eulytite (bismuth orthosilicate), Nb on the Bi site (Nb_Bi), substituted fraction x = 1/8
functional: DFT (LDA)
calculated width of the largest electronic gap close to EF: 2.880 eV
calculated HOMO-LUMO gap: 0.000 eV
observed: undoped Bi4Si3O12 (I-43d): optical gap = 4.35 eV (single crystal, transmission cut-off wavelength)

Ta3Pt4 (110) surface [I4/mmm], film thickness 7.1 Å
functional: DFT-PBEsol
electronic density of states near the Fermi level (within about 0.2 eV): 0.643 states/eV per atom

Cr2AlC (chromium aluminium carbide) [R3m], (11-20) face, film thickness 8.4 Å
functional: DFT-r2SCAN
remark: doubtful
electron work function: 4.11 eV

Ni4CuSe8 (001) surface [F-43m], film thickness 14.8 Å
functional: DFT (LDA)
electronic density of states near the Fermi level (within about 0.2 eV): 0.619 states/eV per atom